Calculations on LiNbO3-type ZnGeO₃ with HSE06@PBE yield a calculated Eg^dir of 3.586 eV. With rev-vdW-DF2, we obtain for S [P3221] a calculated Eg^dir of 1.920 eV. Calculations on In2GaAlS6 [Cm] with HSE06@PBE yield a calculated Eg^dir of 2.284 eV. Calculations on CdHgBr2I2 [P-4m2] (-0.5% uniaxial strain along [110]) with B3LYP yield a calculated Eg^dir of 2.454 eV. Measurements on unstrained Sn3N4 (Fd-3m) find a band gap of 1.6 eV (powder, soft X-ray absorption and emission spectroscopy). Calculations on beta-Sn3N4 [P63/m] (+2% uniaxial strain along [0001]) with LAK yield a calculated Eg^dir of 0.780 eV. Calculations on In₆Ga₆TeS₂Se₉ [No. 157] with HSE06@PBE yield a calculated Eg^dir of 1.245 eV. Calculations on HfZr₂TiO₈ [No. 65] ((001) in-plane biaxial strain of -3%, no out-of-plane cell relaxation) with mBJ yield a calculated Eg^dir of 3.765 eV. With PBEsol0, we obtain for PbTiO₃ [No. 160] ([0001] axis strained uniaxially by +2%) a calculated Eg^dir of 4.255 eV. With GW (G₀W₀@PBE), we obtain for AlYO₃ [No. 156] a calculated Eg^dir of 4.371 eV. Calculations on WMo₂S₆ [No. 156] with PBE0@PBE yield a calculated Eg^dir of 2.811 eV. With LDA, we obtain for MgCd5Se3Te3 [P3m1] a calculated Eg^dir of 0.177 eV. With HSEsol, we obtain for HfTiS4 [I-4m2] (+0.5% biaxial strain in the (100) plane) a calculated Eg^dir of 0.948 eV.